Rb2LiNbS4 (P-1): calculated and measured properties

Volume. Calculations give 27.83 Å³/atom with r2SCAN+rVV10. Experiment gives 27.91 Å³/atom (diffraction).